Simulation summary

Calculations on the ordered PtGe0.5Si0.5 (100) surface (Pmn21, No. 31) (3.6-Å-thick slab) with PW91 yield a work function of 4.74 eV.
With HSE03, we obtain for a (10-10)-cut slab of Sr (ca. 7 Å thick, outermost strontium exchanged for lanthanum) (remark: doubtful: this k-mesh is coarse for a metal) a work function of 2.52 eV.
Calculations on the SnSi2CGe2 (100) surface (Imm2, No. 44) (7.5-Å-thick slab) with DFT (LDA) (remark: doubtful) yield an electronic density of states near the Fermi level (within about 0.2 eV) of 0.219 states/eV per atom.
Calculations on the neutral N self-interstitial in beta-Ge3N4 (P63/m, No. 176) (periodic cell with 28 atoms) with DFT-PBE yield a total magnetization of the cell of 1 Bohr magnetons and a maximum local spin moment of 0.311 Bohr magnetons.
As measured, TiO2 (Pbcn) has a band gap of 3.18 eV (powder, nanostructure, valence-loss EELS and UV-VIS diffuse reflectance). With HSE03, we obtain for the (100) surface of TiO2-II (Pbcn) (9.2 Å film) a calculated VBM–CBM gap of 3.58 eV.
Calculations on Cd4Zn4SbSe5Te2 (Pmm2, No. 25) (far configuration) with PBE+D3(BJ) (remark: doubtful) yield a total magnetization of the cell of 0.129 Bohr magnetons and a maximum local spin moment of 0.015 Bohr magnetons.
Experimentally, Rb2SnCl6 (Fm-3m) has a volume of 28.94 Å³/atom (diffraction). Calculations on vacancy-ordered double perovskite Rb2SnCl6 (Fm-3m, No. 225) with PET-OMat-S (machine-learned potential) yield a mean atomic volume of 31.7 Å^3/atom.
Calculations on AlGa3P2As2 (Pm, No. 6) with PET-OMAD-S (machine-learned potential) yield a mean atomic volume of 21.4 Å^3/atom.
With DFT-PBE, we obtain for the ordered Ge0.5Si0.5O2 (001) surface (P21/c, No. 14) (4.7-Å-thick slab) a calculated VBM–CBM gap of 4.03 eV.
Calculations on the ZnSnN2 (11-20) surface (R3m, No. 160) (5.1-Å-thick slab) with DFT-PBE yield a valence band maximum below the vacuum level of 5.25 eV.
Calculations on neutral Pt on the Sc site in CaScPt4 (F-43m, No. 216) (periodic cell with 24 atoms) with DFT-r2SCAN yield a mean outward displacement of first-shell atoms from the defect site of -0.017 Å and a max. displacement of host atoms of 0.209 Å.
With DFT-r2SCAN, we obtain for the NiAs-type NiSb (10-10) surface (13.7-Å-thick slab) a work function of 4.68 eV.
With SevenNet-0 (machine-learned potential), we obtain for vacancy-ordered double perovskite Cs2SnCl6 a K_0 of 7 GPa.
Calculations on La substituting for Sr in SrIn2P2 (P63/mmc) (1 in 6) with WC (remark: doubtful: the moment doesn't fit the electron count, so bands are partly filled on this k-mesh) yield a calculated energy of the lowest unoccupied state relative to the highest occupied state of 0.000 eV.
With DFT-PBE, we obtain for TeSe5 (P1, No. 1) a mean atomic volume of 30.4 Å^3/atom.
Calculations on the ordered Sn0.25Si0.25Ge0.5 (100) surface (C2/m, No. 12) (film thickness: 20.5 Å, termination: H) with DFT (LDA) (remark: doubtful: it includes the strain energy of another functional's geometry) yield a surface formation energy with respect to the bulk and H2 molecules of 0.191 J/m2.
Calculations on a (110)-cut slab of InP (ca. 10 Å thick, outermost phosphorus exchanged for arsenic) with PBE+D4 yield an electron affinity of 3.82 eV.
Calculations on a B atom occupying a F lattice site in Li2F (P-3m1, No. 164) (1-in-9 replacement) with DFT-PBEsol yield an electronic density of states near the Fermi level (within about 0.4 eV) of 0.157 states/eV per atom.
With DFT-PBEsol, we obtain for the MoCo2B4 (001) surface (Immm, No. 71) (6.2-Å-thick slab) an E_surf of 2.74 J/m2.
Calculations on Si substituting for Ga in Nb3Ga2 (P4/mbm) (12.5% Si) with DFT-PBE yield an electronic density of states near the Fermi level (within about 0.4 eV) of 0.411 states/eV per atom.
With DFT-r2SCAN, we obtain for a free-standing 2D crystal of MoVS3Te (Pm, No. 6) (1 monolayer) a magnetization M of 0.16 μB/atom.
With PBE+D3(BJ), we obtain for Sb substituting for S (next to 3 W) in WNbS2Se2 (P3m1) (1 in 8) an energy of substitution of 2.37 eV.
With HSE06@PBE, we obtain for a free-standing 2D crystal of Sb2SeTe2 (R3m, No. 160) (number of layers: 2) (remark: doubtful) a valence band maximum below the vacuum level of 5.33 eV.
Calculations on the (001) surface of Hf2TiN3 (Immm) (18.7 Å film) with DFT-PBEsol yield a work function of 3.62 eV.